Calculated properties

According to r2SCAN, a (110)-oriented CrB-type YGe surface (thickness t = 3.9 Å) has a near-Fermi-level density of states (DOS, window half-width ≈ 0.2 eV) of 1.072 states/eV per atom. At the r2SCAN0 level, the neutral Cd vacancy (site 3 of 5) in PbCd5S3Se3 (Cm) (36-atom simulation cell) shows a total magnetic moment per cell of 2 μB and a maximum spin magnetic moment on a single atom of 0.219 μB. According to PBEsol, Mo substituting for Sc (site 3 of 3) in Sc5S6 (C2/m) (1 in 15) has a ΔE_sub of 3.97 eV. At the r2SCAN level, a Ba-for-La substitution in Ca3LaPd4 (P4/mmm) (sublattice concentration 1/4) shows a ΔE_sub of 0.85 eV. At the PBEsol level, a neutral Hf vacancy (6-fold site) in Hf3SnN2 (P63/mmc) (36-atom cell, from the pure elements) shows a defect formation energy of 3.11 eV. According to HSE06, tungsten trioxide (P-42_1m) has a calculated widest DOS gap near the Fermi level E_F of 2.510 eV and a calculated E_LUMO − E_HOMO of 2.510 eV. Experiment gives WO3 (P21/c) a band gap of 2.6 eV. At the r2SCAN level, silver aluminum telluride (P2_1/c) shows a mean atomic volume of 30.1 Å3/atom. Experiment gives AgAlTe2 (I-42d) a volume of 29.31 Å³/atom (diffraction). At the rVV10 level, a Ta-for-Bi substitution in rhombohedral bismuth telluride (sublattice concentration 1/14) (remark: doubtful: the moment doesn't fit the electron count, so bands are partly filled on this k-mesh) shows a total magnetic moment per cell of 1.54 μB and a maximum spin magnetic moment on a single atom of 0.818 μB. At the PBEsol+D3 level, a two-dimensional structure of Ga2TeSe (Pnma) (1-layer) shows a CBM depth below vacuum of 3.89 eV. At the BEEF-vdW level, Ti6PtGe2 (P-62m) shows a near-Fermi-level density of states (DOS, window half-width ≈ 0.4 eV) of 1.040 states/eV per atom. At the HSE06 level, a (101)-oriented alpha-cristobalite germanium dioxide surface (P4_12_12) (thickness t = 12.3 Å) shows a calculated smallest direct gap of 5.116 eV. In experiments on bulk GeO2 (rutile, P42/mnm), the optical gap is 5.35 eV (direct-allowed transition). According to HSE06, a (010)-oriented ZrSSe surface (Pnma) (thickness t = 5.8 Å) has a CBM depth below vacuum of 3.98 eV. At the r2SCAN+rVV10 level, a Cr-for-Sn substitution in stannite copper cadmium tin selenide (I-42m) (sublattice concentration 1/4) shows a ΔE_sub of 0.12 eV. At the v2-sregTM level, neutral Al on the Ti site (next to 8 Al, 1 Ta and 3 Ti) in Ti5TaAl6 (Cmmm) (36-atom simulation cell) shows a near-Fermi-level density of states (DOS, window half-width ≈ 0.4 eV) of 0.723 states/eV per atom. According to r2SCAN+SOC, Bi substituting for Ge in TaGe2 (P3212) (1 in 18) has a near-Fermi-level density of states (DOS, window half-width ≈ 0.4 eV) of 0.301 states/eV per atom. At the HSE06 level, a (110)-oriented PdAgZn2 surface (Fm-3m) (thickness t = 6.5 Å) shows an E_vac − E_F of 4.51 eV. At the LDA level, the (010) surface of Ba3Ag4Sn2 (C2/m) (4.8 Å film) (remark: doubtful: it includes the strain energy of another functional's geometry) shows a surface energy γ of 0.84 J/m2. According to EAM (force field), Fe3Pt2Ni (P4/mmm) has a lowest optical-branch frequency at the BZ center (negative for an imaginary mode) of 69.29 cm⁻¹. At the HSE06 level, Hf2TiVN4 (R-3m) shows a calculated band gap of 0.00 eV. At the PBEsol+DMFT level, a (001)-oriented LiRuO3 surface (Pnma) (thickness t = 7.5 Å) shows a calculated band gap of 0.00 eV. At the r2SCAN+SOC level, a Cd-for-Ga substitution (site 5 of 7) in Ga7AlSb8 (Cm) (sublattice concentration 1/21) (remark: doubtful: it includes the strain energy of another functional's geometry) shows a ΔE_sub of 0.58 eV. At the PBEsol level, a (100)-oriented Zr2MoN3 surface (C2/m) (thickness t = 5.7 Å) shows an E_vac − E_F of 3.37 eV. At the PBEsol level, Zr4Os (P-1) shows a bulk modulus of 122 GPa. At the r2SCAN level, a (11-20)-oriented sodium hydrosulfide surface (R3m) (thickness t = 6.6 Å) shows an E_vac − E_VBM of 5.57 eV.